Computed values

BaSrGa4 in F-43m; hybrid DFT (HSE06); average volume per atom 24.2 Å^3/atom
Pt4ZnGa3Ge4 in P-43m; r²SCAN+SOC; average volume per atom 17.6 Å^3/atom
MoN2 in P63/mmc, at 10 GPa; PET-OMat-S+D3(BJ) (machine-learned potential); average volume per atom 9.1 Å^3/atom
TaZr2HfN4 in P2/m; DFT (PBEsol); average volume per atom 11.3 Å^3/atom
Al4W in I4/m; DFT (PBEsol); average volume per atom 15.1 Å^3/atom
NiCuAs2 in P-3m1; DFT (r2SCAN); average volume per atom 15.0 Å^3/atom
AlN in Fm-3m, at 5 GPa; DFT (PBEsol); average volume per atom 8.1 Å^3/atom [expt.: AlN (P63mc) at ambient pressure: volume = 10.43 Å³/atom (diffraction)]
Ni3RuY4 in P4/mmm; r²SCAN-L; average volume per atom 19.3 Å^3/atom
GaAl4PAs4 in Imm2, at 1.5 GPa; optB86b-vdW; average volume per atom 22.2 Å^3/atom
AlIn5NP5 in Cm; PET-MAD-S 1.6 (machine-learned potential); average volume per atom 22.9 Å^3/atom
SnZnAu2STe3 in Cm; DFT (r2SCAN); average volume per atom 29.0 Å^3/atom
cubic ReO3; PET-OMat-S (machine-learned potential); average volume per atom 13.6 Å^3/atom [expt.: volume = 13.02 Å³/atom (diffraction)]